Computed values

## Ca-Au-Zn compound CaAu3Zn3 [#176], (0001) slab, 4.2 Å slab
HSE06 results
remark: doubtful
computed smallest direct gap: 0.528 eV

## Y2Rh5P2 (yttrium rhodium phosphide) [#123], Te substitutional on P (Te_P), 1/8 substitution
r2SCAN results
remark: doubtful: two programs disagree under PBEsol
substitution energy: 2.2 eV

## (010)-oriented GeSiC surface [#8], 8.3 Å slab
HSE06 results
remark: doubtful: the cell may not be fully relaxed
density of states within about 0.2 eV of the Fermi level: 0.254 states/eV per atom

## TiS3 (titanium sulfide) [#11], Ca substitutional on Ti (Ca_Ti), 1/8 substitution
TPSSh results
computed widest gap near the Fermi level: 0.608 eV
computed gap between filled and empty levels: 0.608 eV
measured: undoped TiS3 (P21/m): band gap = 0.9 eV (77 K, photocurrent spectroscopy)

## Hg5Se3Te2 [#44]
r2SCAN results
energy of formation: -0.2 eV/atom

## Zr3Rh2AuAl3 [P-62m]
HSE06 results
computed band gap: 0.0 eV

## La-Cu-Ga compound LaCu4Ga [#216], Au substitutional on Cu (Au_Cu), 1/16 substitution
optPBE-vdW results
substitution energy: -0.5 eV

## Ca-Ag-Al compound Ca2Ag4Al5 [#69], neutral interstitial Ca (Ca_i), periodic cell with 33 atoms
PBEsol results
density of states within about 0.4 eV of the Fermi level: 0.349 states/eV per atom

## Zn3Ta2O8 (zinc tantalum oxide) [#15], P substitutional on O (P_O) (site 4 of 4), 1/16 substitution
SevenNet-0 (machine-learned potential) results
substitution energy: 4.8 eV

## RbBr2Cl [#2], I substitutional on Br (I_Br) (4-fold site), 1/12 substitution
HSE06 results
computed widest gap near the Fermi level: 3.179 eV
computed gap between filled and empty levels: 3.179 eV

## GaAlP2 (gallium aluminum phosphide) [#10], (001) slab, 6.5 Å slab
HSE06 results
ionization energy: 6.1 eV

## YRh2NiB [P2/m], O substituting for B, 1 in 6
SOGGA results
density of states within about 0.4 eV of the Fermi level: 0.420 states/eV per atom

## Ga2SnI6 (gallium tin iodide) [#146], sheet, 1 ML
rVV10 results
remark: doubtful
mean electron mass: 0.56 m_e

## Ca2Au4Ga3Sn [P-4m2], neutral Ca vacancy, 30-atom cell
EV93 results
density of states within about 0.4 eV of the Fermi level: 0.400 states/eV per atom

## Ir-Sn compound Ir3Sn4, (10-11) film, thickness ~7 Å, Si replacing the outermost Sn atoms
PBEsol results
remark: doubtful
density of states within about 0.2 eV of the Fermi level: 0.426 states/eV per atom

## Cd2HgSSe2 [#156]
PET-OMat-S (machine-learned potential) results
bulk modulus: 45 GPa